crystal; symmetry; system; functional; remark; result; experiment
rock-salt CsH; Fm-3m; -; DFT-PBEsol; -; "⟨ε∞⟩ 3.297; directionally averaged long-wavelength refractive index 1.816; refractive index difference ne − no 0.000"; refractive index 1.28 (at 589 nm)
cubic AlF3; -; +3% uniaxial deformation along [001]; DFT-PBEsol; -; "lowest Γ-point phonon frequency excluding acoustic modes (imaginary reported as negative) 213.1 cm^-1; ⟨ε∞⟩ 1.915; directionally averaged long-wavelength refractive index 1.384; refractive index difference ne − no 0.007"; unstrained AlF3 (R-3c): refractive index 1.376
WSSe; -; atomically thin sheet, εyy = +3%, other strain components zero, y in-plane and ⊥ shortest lattice vector; PET-OMat-S (machine-learned potential); without LO-TO splitting; ω_max(Γ) 394 cm^-1; -
L12 FeNi3; Pm-3m; -; AM05; -; net spin moment 1.19 μ_B/atom; saturation moment per atom 1.183 μB (magnetic induction)
Co3O4; Fd-3m; -1.5% uniaxial strain along [001]; PET-MAD-S 1.6 (machine-learned potential); -; volume per atom 9.0 A^3/atom; unstrained Co3O4 (Fd-3m): volume 9.43 Å³/atom (301 K, diffraction)
SrTiO3; Amm2; -; DFT-PBE; -; longest Sr bond length in the first coordination shell 2.929 angstrom; -
HfSiC2; P63mc; -; DFT-PBEsol; doubtful; formation energy from the elements 0.01 eV/atom; -
Hf2SSe3; P3m1; -; PBE+D3(BJ); -; bulk modulus K 37 GPa; -
anatase HfO2; I41/amd; -; DFT-PBE; without LO-TO splitting; ω_max(Γ) 639 cm^-1; HfO2 (P21/c): highest zone-centre phonon 773 cm⁻¹ (Raman scattering)
BC2As; Pmm2; (100) plane strained biaxially by +1%; PET-MAD-S 1.6 (machine-learned potential); without LO-TO splitting; ω_max(Γ) 972 cm^-1; -
RuWO5; I4mm; at 1.5 GPa; rSCAN; -; "average DOS within approximately ±0.2 eV of the Fermi level 0.361 states/eV per atom; electron spin polarization in an energy window around EF -40.66 %; largest on-site spin moment 0.963 μB"; -
W3Ge2Si4; Cm; (100) plane strained biaxially by +2.25%; DFT (LDA); -; "strain-induced change in total energy 21.41 meV/atom; direction-averaged in-plane stress σip (positive for tension) 11.19 GPa"; -
Fe2STe; -; atomically thin sheet, uniaxially strained in-plane by +1.2%, normal to a shortest lattice vector; BLYP; doubtful; electron work function 4.12 eV; -
VMoGe2Si2; F222; -; DFT-PBE; -; formation energy from the elements -0.23 eV/atom; -
paraelectric LiNbO3; -; -; DFT-PBE; -; directional harmonic mean hole mass ⟨1/mh*⟩⁻¹ 1.830 mₑ; -
Cu2InScO4; P-3m1; cell parameters taken from Cu2InAlO4; r2SCAN+D3(BJ); -; bulk modulus K 223 GPa; -